Computed values

* Hf2CBi (P63/mmc), (11-20) surface, 3.4 Å film: AM05 computed bandgap 0.00 eV
* Y3NiIn5, (10-10) surface slab, ~13 Å thick, indexed on the ordered crystal's axes, outermost In replaced by Cd: HISS computed bandgap 0.00 eV
* CaSbF6 (R-3), (10-10) face, 8.7 Å thick film: DFT (PBEsol) computed bandgap 0.00 eV
* SrLaAgSTe2 (Cmcm), (010) face, 14.4 Å thick film: hybrid DFT (HSE06) computed bandgap 1.77 eV
* CaPd3Al2 (P6/mmm): TPSS computed bandgap 0.00 eV
* ScRh2Si (I4/mmm), (100) face, 4.1 Å thick film: hybrid DFT (HSE06) computed bandgap 0.00 eV
* ordered YCuGe0.5Sn0.5 (P3m1), (11-20) face, 4.4 Å thick film: DFT (LDA) (remark: doubtful: the gap is so narrow that the bands may be crossed or inverted) computed bandgap 0.07 eV
* CrAg8 (I4/mmm), (001) face, 4.1 Å thick film: PBEsol+DMFT computed bandgap 0.00 eV
* strontium metatantalate (P-31m), (11-20) face, 10.6 Å thick film: hybrid DFT (HSE06) computed bandgap 5.88 eV; vs measured: bulk SrTa2O6 (phase not stated): band gap = 4.4 eV (powder)
* ordered Al0.5Ga0.5P0.25As0.5Sb0.25 (P1): optB88-vdW computed bandgap 0.79 eV
* 15R-zinc sulfide, (11-20) face, 7.6 Å thick film: DFT (PBEsol) computed bandgap 2.62 eV; vs measured: bulk ZnS (phase not stated): band gap = 3.6 eV (bulk)
* HfCu2Ni (Pmn21): hybrid DFT (HSE06) computed bandgap 0.00 eV
* manganese pyroarsenate (C2/m), (110) face, 10.4 Å thick film: HSE12 (remark: not the ground state) computed bandgap 3.91 eV
* PbS (P63/mmc), (11-20) surface, 10.2 Å film: hybrid DFT (HSE06) computed bandgap 0.22 eV; vs measured: bulk PbS (Fm-3m): band gap = 0.4 eV (298 K)
* lead iodide (P3m1), two-dimensional crystal, 3 layers thick: DFT (LDA) computed bandgap 2.18 eV; vs measured: PbI2 (R-3m): band gap = 2.8 eV (film, 2 layers, scanning tunnelling spectroscopy)
* ordered In2SSe1.5Te0.5 (Pm), two-dimensional crystal, 2 layers thick: rVV10 computed bandgap 0.00 eV
* ordered In0.25Ga0.75P0.5As0.5 (Cm), (010) face, 4.0 Å thick film: HSE06@PBE computed bandgap 2.39 eV
* rhodium(III) oxide(II): DFT (r2SCAN) computed bandgap 0.98 eV; vs measured: Rh2O3 (I, R-3c): band gap = 1.4 eV
* Ba2CuN2 (I4/mmm), (100) face, 6.0 Å thick film: hybrid DFT (HSE06) computed bandgap 0.00 eV
* LaPdMnGe2 (I-4m2): hybrid DFT (HSE06) computed bandgap 0.00 eV
* YZr2N3 (I4/mmm): r²SCAN+D3(BJ) computed bandgap 0.00 eV
* AgAs2 (P21/c): HISS+SOC computed bandgap 1.27 eV
* Pt3Ni (Pmmm): EV93 computed bandgap 0.00 eV
* NbCrTe5 (P21/m), (010) surface, 9.3 Å film: HISS (remark: doubtful) computed bandgap 0.29 eV
* CaYS2 (P63/mmc), (11-20) face, 3.9 Å thick film: DFT (r2SCAN) computed bandgap 0.00 eV
* CdZn2Se3 (P31m), (10-10) face, 12.2 Å thick film: DFT (PBEsol) computed bandgap 1.55 eV
* Ti2Fe3Pt4 (C2/m), (001) surface, 15.3 Å film: PBEsol+DMFT computed bandgap 0.00 eV
* Ti12Zn3Sn (Im-3m): DFT (r2SCAN) computed bandgap 0.00 eV
* ordered Ga0.8Al0.2Sb (I-4), (100) face, 4.8 Å thick film: hybrid DFT (HSE06) computed bandgap 0.41 eV; vs measured: Ga0.8Al0.2Sb (alloy, F-43m): band gap = 0.94 eV (300 K, cast ingot, p-type 8.6e17 to 2.8e18 cm-3, optical)
* CaMgGe (P4/nmm), (001) face, 14.6 Å thick film: HSE12s computed bandgap 0.52 eV
* SnGe2Se6 (C2/c): GLLB-SC computed bandgap 2.36 eV
* NaGdSe2 (R-3m): HSEsol computed bandgap 2.25 eV